{"compound": "AlB3N4", "space_group": "No. 25", "method": "PBE+D3(BJ)", "V/N [Å^3/atom]": 9.8}
{"compound": "ordered In0.75Ga0.25N", "space_group": "No. 156", "system": "biaxially strained by +1.5% in the (0001) plane", "method": "PBEsol+D3(BJ)", "V/N [Å^3/atom]": 14.5}
{"compound": "α-NaS", "space_group": "P-62m", "method": "PBEsol", "V/N [Å^3/atom]": 21.9, "measured": "NaS (R-3m): volume = 26.23 Å³/atom (diffraction)"}
{"compound": "HfZr2Ni3Al3", "space_group": "No. 38", "system": "biaxially strained by +1.5% in the (001) plane", "method": "MACE-MPA-0 (machine-learned potential)", "V/N [Å^3/atom]": 16.2}
{"compound": "SrN2", "space_group": "No. 139", "method": "PET-MAD-S 1.6 (machine-learned potential)", "V/N [Å^3/atom]": 15.2}
{"compound": "Al2GaAs3", "space_group": "No. 119", "method": "LDA", "V/N [Å^3/atom]": 22.4}
{"compound": "beta-NiAl", "system": "pressure: 12 GPa", "method": "MEAM (force field)", "V/N [Å^3/atom]": 11.2, "measured": "NiAl (Pm-3m) at ambient pressure: volume = 11.96 Å³/atom (diffraction)"}
{"compound": "YMn6NiO12", "space_group": "C2/m", "method": "PBE+U", "V/N [Å^3/atom]": 10.5}
{"compound": "CuAuGa2Se4", "space_group": "No. 82", "method": "PBEsol", "V/N [Å^3/atom]": 23.0}
{"compound": "Sm10FeCd3", "space_group": "P63/mmc", "method": "PBE", "V/N [Å^3/atom]": 29.5}
{"compound": "Ga3InN4", "space_group": "Cm", "method": "r²SCAN", "V/N [Å^3/atom]": 12.4}
{"compound": "Mo2C", "space_group": "Pbcn", "system": "+1% biaxial strain in the (001) plane", "method": "r²SCAN", "V/N [Å^3/atom]": 12.6}
{"compound": "SiO2", "space_group": "No. 182", "system": "biaxially strained by +1.5% in the (11-20) plane", "method": "r²SCAN", "V/N [Å^3/atom]": 16.1, "measured": "unstrained SiO2 (P3121): volume = 12.58 Å³/atom (diffraction)"}
{"compound": "ordered InP0.5As0.5", "space_group": "No. 115", "method": "PBE", "V/N [Å^3/atom]": 28.0}
{"compound": "Cs2MnP2O7", "space_group": "No. 9", "method": "PBE+U", "V/N [Å^3/atom]": 20.4}
{"compound": "SnPb4Se5", "space_group": "No. 119", "method": "PET-OMAD-S (machine-learned potential)", "V/N [Å^3/atom]": 31.8}